We ran rev-vdW-DF2 on PdWS3Se in No. 156 (at 3 GPa) and found that its volumetric strain is -5.561 %. We ran PET-OMat-S (machine-learned potential) on ReNiP in No. 189 and found that its lowest optical phonon frequency at Γ (imaginary shown as negative) is 96.44 cm-1. When In3Ga2AlP6 in No. 8 is calculated with PBEsol, the mean atomic volume is 22.7 Å3/atom. We ran GFN1-xTB (tight binding) on cubic indium nitride and found that its mean atomic volume is 17.4 Å3/atom. In experiments on InN (P63mc), the volume is 15.39 Å³/atom (diffraction). We ran RPBE on Sc2Ag5Al in No. 166 and found that its average DOS within approximately ±0.2 eV of the Fermi level is 0.611 states/eV per atom. When CdMnTi2O6 in R3 (+1.5% biaxial strain in the (0001) plane) is calculated with PBE, the a is 5.304 Å, the c-axis length is 14.42 Å, the density is 5.091 g/cm3, the average nearest-neighbor distance ⟨dNN⟩ is 1.956 Å, the shortest bond length from Mn to its first coordination sphere is 2.119 Å and the largest Mn–ligand distance in the first coordination shell is 2.303 Å. We ran r2SCAN+D3(BJ) on magnesium orthosilicate (Mg2SiO4) in No. 164 (+3% biaxial strain in the (10-10) plane) and found that its strain energy per atom is 15.99 meV atom⁻¹ and its half-trace of the in-plane stress tensor (compression negative) is 7.993 GPa. When LaLuSi2O7 in No. 5 is calculated with revTPSS (remark: doubtful), the mh* (harmonic average over directions) is 1.931 mₑ.